First-principles data

orthorhombic In4 S1 Se3 [Pmm2, #25] by RS-DDH → calculated widest gap near the Fermi level 1.355 eV, calculated gap between filled and empty levels 1.355 eV
Cd3ZnS2Se2 [Cmm2] by HSE06 → calculated widest gap near the Fermi level 1.865 eV, calculated gap between filled and empty levels 1.865 eV
Cs2LiMnO4 [Cmc21], N substituting for O (site 2 of 3), 1 in 16 by HSE03 → calculated widest gap near the Fermi level 1.945 eV, calculated gap between filled and empty levels 1.945 eV, net spin moment of the cell 7 μB, largest spin moment on one atom 1.629 μB
rhombohedral Bi1 Cl6 Li2 Tl1 [R-3, #148] by DD-RSH-CAM → calculated widest gap near the Fermi level 5.532 eV, calculated gap between filled and empty levels 5.532 eV
rhombohedral Bi1 O3 Y1 [R3c, #161] by LAK → calculated widest gap near the Fermi level 3.775 eV, calculated gap between filled and empty levels 3.775 eV; vs measured: Bi1 O3 Y1 (defective fluorite-type cubic, Fm-3m): smallest direct gap 3.6 eV (film, spectroscopic ellipsometry and optical transmission)
stannite-type Cu2ZnSnS4, Pt_Sn, 1 of 4 replaced by HSE06 → calculated widest gap near the Fermi level 0.310 eV, calculated gap between filled and empty levels 0.000 eV
rhombohedral Lu1 S2 Tl1 [R-3m, #166], Cd_Tl, 1 of 7 replaced by GGA-PBEsol → calculated widest gap near the Fermi level 0.529 eV, calculated gap between filled and empty levels 0.000 eV
CsK2InCl6 [R3], F substituting for Cl (site 1 of 2), 1 in 18 by HSE06 → calculated widest gap near the Fermi level 5.202 eV, calculated gap between filled and empty levels 5.202 eV
monoclinic Cu1 Ga1 O8 W2 [C2/c, #15] by LDA → calculated widest gap near the Fermi level 0.819 eV, calculated gap between filled and empty levels 0.819 eV
monoclinic Cd4 Hg4 S5 Te3 [Pm, #6], neutral v_S (site 4 of 5), 32-site supercell by HISS+SOC → calculated widest gap near the Fermi level 0.641 eV, calculated gap between filled and empty levels 0.641 eV
SnGe11 [P-4m2], B substituting for Ge (site 1 of 6), 1 in 44 by HSE06 → calculated widest gap near the Fermi level 0.420 eV, calculated gap between filled and empty levels 0.000 eV
LaVO4 [P21/c], Ir substituting for V, 1 in 4 by optB88-vdW (remark: doubtful) → calculated widest gap near the Fermi level 1.378 eV; vs measured: undoped LaVO4 (monoclinic monazite, P21/c): band gap 3.5 eV (powder)
chalcopyrite MgSiP2, Au_Mg, 1 of 16 replaced by HSE03 → calculated widest gap near the Fermi level 0.901 eV, net spin moment of the cell 1 μB, largest spin moment on one atom 0.182 μB; vs measured: undoped MgSiP2 (chalcopyrite, I-42d): band gap 2.34 eV (UV-vis-NIR transmittance)
rhombohedral Ga1 N8 Sc1 Y6 [R-3m, #166], neutral H_i, 48-site supercell by vdW-DF2 → calculated widest gap near the Fermi level 0.552 eV, calculated gap between filled and empty levels 0.000 eV
double perovskite MgLa2GeO6, P_Ge, 1 of 4 replaced by GGA-PBEsol → calculated widest gap near the Fermi level 4.238 eV, calculated gap between filled and empty levels 0.000 eV
cubic F6 In1 La1 [Fm-3m, #225], neutral La_In, 32-site supercell by OFR2 → calculated widest gap near the Fermi level 6.211 eV, calculated gap between filled and empty levels 6.211 eV
tetragonal Ge1 N4 Sn1 Zn2 [I-4, #82] by r2SCAN+rVV10 → calculated widest gap near the Fermi level 1.133 eV, calculated gap between filled and empty levels 1.133 eV
orthorhombic In2 Mo1 O8 Sn1 [Cmmm, #65], neutral Mo_In, 24-site supercell by DSH (remark: doubtful) → calculated widest gap near the Fermi level 2.198 eV
monoclinic As1 Na2 Tl1 [P21/m, #11], Li_Na (next to 4 As, 5 Na and 3 Tl), 1 of 24 replaced by r2SCANh → calculated widest gap near the Fermi level 0.915 eV, calculated gap between filled and empty levels 0.915 eV
orthorhombic Ba1 Ca1 Cd1 Sb2 [Cmc21, #36] by HSE06 → calculated widest gap near the Fermi level 0.791 eV, calculated gap between filled and empty levels 0.791 eV
trigonal Mg1 S3 Zn2 [P31m, #157], neutral v_S (next to 2 Mg and 2 Zn), 36-site supercell by HSE06 → calculated widest gap near the Fermi level 3.186 eV, calculated gap between filled and empty levels 3.186 eV
monoclinic Ba2 O9 V3 [P21, #4], P_V (site 1 of 3), 1 of 6 replaced by r2SCAN0 (remark: doubtful) → calculated widest gap near the Fermi level 4.159 eV
hexagonal Ca3 N1 Sb1 [P63/mmc, #194], Si_Sb, 1 of 6 replaced by HSE06 → calculated widest gap near the Fermi level 0.948 eV, calculated gap between filled and empty levels 0.000 eV
monoclinic Al1 As1 Se3 [C2/m, #12], neutral v_Se (next to 3 Al), 30-site supercell by r2SCAN+D3(BJ) → calculated widest gap near the Fermi level 0.835 eV, calculated gap between filled and empty levels 0.835 eV